DFT results

According to r2SCAN+rVV10, Ba2CuAg3Sb4 in P-4m2 has an absorption of a small sphere in water (400 to 700 nm) of 13 μm²/μm³ and an absorption of a small sphere in water (700 to 1350 nm) of 11 μm²/μm³.
According to r²SCAN, Rb2CuZn3F12 in P21/m has an energy of formation of -2.41 eV per atom.
At the r²SCAN level, LiTaO3 in P4/mbm shows a volume of 11.3 Å³ per atom. In the lab, LiTaO3 (R3c) shows a volume of 10.56 Å³/atom (diffraction).
At the r²SCAN level, Au4ZnIn in Imma shows a mean Bader basin volume (Au) of 19.9 Å³, a mean Bader basin volume (Zn) of 11.8 Å³ and a mean Bader basin volume (In) of 16.9 Å³.
At the r²SCAN level, Ru3Ir5 in I-4m2 shows a colour CIELAB (L*) of 89, a colour CIELAB (a*) of 1, a colour CIELAB (b*) of 0.00 and a colour CIELAB (C*) of 1.
According to r²SCAN, La3Ir2Zn4 in C2/m has a mean Bader basin volume (La) of 22.1 Å³, a mean Bader basin volume (Ir) of 28.0 Å³ and a mean Bader basin volume (Zn) of 19.2 Å³.
According to r²SCAN, ThPd in Pnma has a mean Bader charge (Th) of 1.50 e and a mean Bader charge (Pd) of -1.50 e.
According to r2SCAN+U shifted to the HSE06 gap, ilmenite NiTiO3 in R-3 has a refractive index at 589 nm (across c) of 2.37 and a refractive index at 589 nm (along c) of 2.23.
According to r²SCAN, KNa3Cu2As2 in Pm has an electron mass (along b) of 0.15 m_e, an electron mass (at 2° from the normal to the ab plane) of 0.37 m_e and an electron mass (at 2° from a) of 0.71 m_e.
According to r²SCAN, NbMo15 in Pm-3m has a bulk modulus of 267 GPa.
At the r2SCAN+rVV10 shifted to the HSE06 gap level, poitevinite (CuSO4·H2O) shows a refractive index at 589 nm (at 41° from b) of 1.65, a refractive index at 589 nm (at 52° from c) of 1.71 and a refractive index at 589 nm (at 24° from a) of 1.74.
At the r²SCAN level, LaEr3S6 in P21/m shows a shear modulus of 37.9 GPa, a Young's modulus of 97.9 GPa, a Poisson ratio of 0.29, a density of 5.89 g/cm³, a hydrostatic bulk modulus of 78.1 GPa and a universal anisotropy index of 0.21.
At the r2SCAN shifted to the HSE06 gap level, MgGa2SnO6 in R3 shows a refractive index at 589 nm (across c) of 1.93 and a refractive index at 589 nm (along c) of 1.91.
At the r2SCAN+rVV10 shifted to the HSE06 gap level, Tl3SeI in P63/mmc shows a calculated onset above band gap of 0.03 eV, an onset of direct absorption at 10 per μm of 2.33 eV, a direct absorption at 589 nm of 4.9 per μm and an efficiency of an ideal solar cell 0.5 μm thick by direct absorption of 30.0 %.
According to r²SCAN, Rh5AgZn6 in Immm has a mean Bader charge (Rh) of -0.51 e, a mean Bader charge (Ag) of -0.13 e and a mean Bader charge (Zn) of 0.45 e.
At the r²SCAN level, Ac2MgRhO6 in P21/c shows an energy of formation of -2.79 eV per atom.
According to r²SCAN, Ba2Pd2Cu in Immm has a calculated band gap of 0.00 eV.
At the r2SCAN+rVV10 level, La6Bi3As2Te in C2/m shows a band centre from the Fermi level (filled shells, Bi 6p) of -1.98 eV, an electrons per atom (filled shells, As 4s) of 1.5, a band centre from the Fermi level (filled shells, As 4s) of -10.35 eV, an electrons per atom (filled shells, As 4p) of 3.8, a band centre from the Fermi level (filled shells, As 4p) of -2.43 eV and an electrons per atom (filled shells, Te 5s) of 1.6.
At the r²SCAN level, La2NiPdGe2 in P-6m2 shows a wavelength (dip in reflectance) of 480 nm and a reflectance (dip in reflectance) of 35 %.
At the r²SCAN level, HfFe4P12 in Im-3 shows a reflectance (450 nm) of 46 %, a reflectance (550 nm) of 45 %, a reflectance (633 nm) of 47 % and a reflectance (650 nm) of 47 %.
According to r2SCAN+rVV10, C7H4Ag2O6S in P-1 has an elastic constant (C24) of 0.1 GPa, an elastic constant (C25) of -2.2 GPa, an elastic constant (C26) of 3.2 GPa, an elastic constant (C34) of -6.3 GPa, an elastic constant (C35) of -16.6 GPa and an elastic constant (C36) of 5.1 GPa.
At the r²SCAN level, the 119Sn Mössbauer parameters of Y2Cu2Sn in P4/mbm shows an isomer shift against CaSnO3 or SnO2 (Sn) of 1.76 mm/s, a quadrupole splitting (Sn) of -0.53 mm/s, a field gradient Vzz (Sn) of 6.38 ×10²¹ V/m² and a field gradient's asymmetry (Sn) of 0.00.
According to r2SCAN+U, TiVO4 in C2 has a mean Bader charge (Ti) of 2.41 e, a mean Bader charge (V) of 2.23 e and a mean Bader charge (O) of -1.16 e.
At the r²SCAN level, Fe5Ni2 in I4/mmm shows a permittivity at 633 nm (ε1) of -5.3 and a permittivity at 633 nm (ε2) of 23.